DFT results

- rhombohedral ZnGePAs (R3m, rhombohedral), under an applied pressure of 2 GPa: HISS (remark: doubtful) theoretical band gap 0.24 eV
- trigonal ordered Sn0.125Ge0.875 (P3m1, trigonal): DFT-PBEsol theoretical band gap 0.00 eV; vs experiment: Sn0.125Ge0.875 (alloy, Fd-3m): band gap 0.44 eV (film, 295 K, micro-photoluminescence peak of the direct band-edge emission)
- tetragonal thorium nitride bromide (P4/nmm, tetragonal), (001) in-plane biaxial strain of -0.5%: r²SCAN+D3(BJ) theoretical band gap 2.88 eV
- hexagonal In2RuZr6 (P-62m, hexagonal): DFT-HSE06 theoretical band gap 0.00 eV